Simulation summary

Crystal; Symmetry; Case; Functional; Remark; Result; experiment
monoclinic MnFePd3Pt3; P2/m; on the lattice of MnFePd3Ni3; DFT (LDA); -; net spin moment 1.00 μ_B/atom; -
monoclinic Pt5NiGe2Si; Pm; -; DFT-PBE; -; "calculated density 14.85 g/cm³; mean nearest-neighbour (NN) spacing 2.442 Å; a-axis length 6.519 Å; lattice parameter b 3.572 Å; c-axis lattice parameter 6.621 Å; β (conventional cell) 118.9 deg"; -
alpha-GeTe; -; -; DFT-PBEsol; without LO-TO splitting; highest Γ-point phonon frequency 119 cm-1; highest zone-centre phonon = 140 cm⁻¹ (rhombohedral, A1 mode, Raman)
rutile SnO2; P42/mnm; +1.6% biaxial strain in the (001) plane, other dimensions held; HSE06@PBE; -; calculated band gap 2.40 eV; SnO2 (P42/mnm): band gap = 3.5 eV (n-type electrode)
orthorhombic Ti5VO10; Amm2; -; DFT-PBEsol; -; "a-axis length 9.834 Å; lattice parameter b 3.783 Å; c-axis lattice parameter 9.707 Å; calculated density 4.141 g/cm³; mean nearest-neighbour (NN) spacing 1.915 Å"; -
cubic Na3SbSe4; -; -1% biaxial strain in the (001) plane; DFT (LDA); -; calculated band gap 0.72 eV; -
tetragonal CaPbZr2O6; P4/mmm; -; DFT-HSE06; -; calculated minimum direct energy gap 4.057 eV; -
GeSi3; Cm; -; HSE06@PBE; -; calculated minimum direct energy gap 1.224 eV; -
Na3SrYSe4; P-43m; -; PET-OMat-S (machine-learned potential); -; "polycrystalline longitudinal sound velocity 3.661 km s⁻¹; transverse wave speed cT in a polycrystalline solid 1.677 km s⁻¹; elastic-constant Debye temperature TD 175.5 K"; -
Cu3Au-type Pt3Mn; -; -; TPSS; -; net spin moment 1.07 μ_B/atom; saturation moment per atom = 1.01 μB (Cu3Au type, 0 K, ordered state)
trigonal HfGeTiO6; P3m1; -; MACE-MPA-0 (machine-learned potential); -; atomic volume 9.8 Å^3/atom; -
orthorhombic W2IrCo5; Amm2; -; MACE-MPA-0 (machine-learned potential); -; atomic volume 12.2 Å^3/atom; -
trigonal BaSb2O6; P-31m; +2.4% biaxial strain in the (0001) plane; PW91; -; atomic volume 17.2 Å^3/atom; unstrained BaSb2O6 (P-31m): volume = 15.59 Å³/atom (294 K, diffraction)
TiNbVN3; Imm2; -; SevenNet-l3i5 (machine-learned potential); -; K0 319 GPa; -
trigonal NbMoN2; P-3m1; +3% biaxial strain in the (0001) plane; PET-MAD-S 1.6 (machine-learned potential); -; atomic volume 10.8 Å^3/atom; -
hexagonal ZrN; P6_3/mmc; +1.6% biaxial strain in the (0001) plane; AM05; doubtful; mean carrier speed at the Fermi energy 4.676 10⁵ m/s; -
CuPt-ordered GaP0.5As0.5; -; -; DFT-PBEsol; -; atomic volume 21.8 Å^3/atom; -
In2PSb; R3m; -; DFT-PBE; -; formation energy -0.12 eV per atom; -
monoclinic ScCu2InO4; P2/m; -; DFT-PBE; -; static dielectric constant 12.0; -
tetragonal ordered Zr0.5Ti0.5N; P4/mmm; -1.2% biaxial strain in the (001) plane; DFT-PBE; -; "density of states within about 0.2 eV of the Fermi energy 0.422 states/eV per atom; mean carrier speed at the Fermi energy 7.086 10⁵ m/s; strain energy 6.025 meV per atom; ⟨σ∥⟩ (tension positive) -7.384 GPa"; -
VMo2C3; P-6m2; -; SevenNet-l3i5 (machine-learned potential); without LO-TO splitting; highest Γ-point phonon frequency 746 cm-1; -
monoclinic MnCo2TiF10; P2_1/c; -; PBE+U; -; calculated lowest unoccupied minus highest occupied band energy on the Brillouin-zone sampling grid (can exceed the band gap, 0 if smaller than 0.1 eV) 1.64 eV; -
monoclinic LiSbO2; C2/c; -; DFT-PBEsol; -; formation energy -1.33 eV per atom; -
hexagonal LiBeAs; P6_3/mmc; -; DFT-r2SCAN; -; formation energy -0.56 eV per atom; -
trigonal HfZrTiN3; P3m1; -0.5% biaxial strain in the (0001) plane; DFT-PBEsol; -; strain perpendicular to the (0001) plane 0.433 %; -
tetragonal ordered InP0.5As0.5; P-4m2; +4.5% shear strain between [001] and [100]; SevenNet-l3i5+D3(BJ) (machine-learned potential); -; wavenumber of the lowest-lying optical phonon at the Brillouin zone centre (negative if imaginary) 59.94 cm-1; -
trigonal Al2CS; P3m1; -2.4% biaxial strain in the (11-20) plane; DFT-PBEsol; -; me* 0.37 m_e; -
CdSc2SnO6; P-6m2; -; DFT-r2SCAN; -; atomic volume 13.2 Å^3/atom; -
cubic ordered In0.25Ga0.75As; P-43m; -; revTPSS; -; atomic volume 24.2 Å^3/atom; -
hexagonal TiSSe; P6_3mc; -; PBE+D3(BJ); -; formation energy -1.14 eV per atom; -
trigonal CaZn2P2; P-3m1; -3% uniaxial strain along [0001]; PBEsol+D3(BJ); -; "strain energy 6.715 meV per atom; σ_uniaxial (tensile > 0) -3.836 GPa"; -
hexagonal Rb2CdHfSe4; P-6m2; -0.75% biaxial strain in the (0001) plane; PET-OMAD-S (machine-learned potential); -; atomic volume 33.3 Å^3/atom; -